{"formula": "zircon-type LuVO4", "sg": "I4_1/amd, tetragonal", "case": "P_{O} defect, 1 in 24", "xc": "DFT (r2SCAN)", "remark": "doubtful", "computed largest E_g near the Fermi energy [eV]": 0.721, "observed": "LuVO4 (I41/amd): optical gap = 3.76 eV (at an unstated temperature, by optical absorption, on a single crystal)"}
{"formula": "In5Al3P7As", "sg": "R3m, rhombohedral", "case": "Sn_{P} defect (site 6 of 7), 1 in 28", "xc": "DFT (r2SCAN)", "remark": "doubtful: the moment doesn't fit the electron count, so bands are partly filled on this k-mesh", "computed largest E_g near the Fermi energy [eV]": 0.404, "computed E_gap (HOMO-LUMO) [eV]": 0.000}
{"formula": "AgGa6", "sg": "P4/mmm, tetragonal", "case": "Sn_{Ga} defect (12-fold site), 1 in 24", "xc": "DFT (r2SCAN)", "substitution energy E_sub [eV]": 0.41}
{"formula": "SrPd3Si", "sg": "P4/nmm, tetragonal", "case": "neutral v_{Sr} defect, 40-atom cell, from the pure elements", "xc": "DFT (PBEsol)", "remark": "doubtful", "formation enthalpy [eV]": 4.22}
{"formula": "MgLa2Cu3Zn4", "sg": "P-4m2", "case": "neutral La-on-Mg antisite, 40-atom cell", "xc": "DFT (r2SCAN)", "density of states within about 0.4 eV of the Fermi energy [states/eV per atom]": 0.663}
{"formula": "Ge3Si3C4", "sg": "Imm2", "case": "P substituting for Ge (site 1 of 3), 1 in 15", "xc": "GFN1-xTB (tight binding)", "density of states within about 0.4 eV of the Fermi energy [states/eV per atom]": 0.154}
{"formula": "TiSnPt2Se8", "sg": "Cm, monoclinic", "case": "freestanding sheet, 2 layers", "xc": "DFT (r2SCAN)", "valence band maximum below the vacuum level [eV]": 5.57}
{"formula": "Ga2AlSb3(10-10) slab", "sg": "P6_3mc, hexagonal", "case": "7.5 Å film", "xc": "hybrid DFT (HSE06)", "valence band maximum below the vacuum level [eV]": 5.04}
{"formula": "UCuSb2(100) slab", "sg": "P4/nmm, tetragonal", "case": "6.4 Å film", "xc": "DFT (r2SCAN)", "computed bandgap [eV]": 0.00}
{"formula": "CoAu2Cu3Sn6", "sg": "P3m1, trigonal", "case": "Zn_{Cu} defect (next to 1 Co, 1 Cu and 6 Sn), 1 in 9", "xc": "DFT (r2SCAN)", "unit-cell edge length a [Å]": 4.154, "cell length c [Å]": 15.76, "average distance from the dopant site to its 8 nearest neighbors [Å]": 2.728, "lattice volume change on a per-atom basis [%]": 0.757}
{"formula": "TaSi2", "sg": "P3212", "case": "Ti substituting for Si, 1 in 18", "xc": "DFT (r2SCAN)", "unit-cell edge length a [Å]": 4.783, "cell length c [Å]": 6.633, "average distance from the dopant site to its 14 nearest neighbors [Å]": 2.863, "lattice volume change on a per-atom basis [%]": 1.344}
{"formula": "Sc2AsTe", "sg": "R-3m, rhombohedral", "case": "Se_{Te} defect, 1 in 7", "xc": "DFT (r2SCAN)", "density of states within about 0.4 eV of the Fermi energy [states/eV per atom]": 0.448}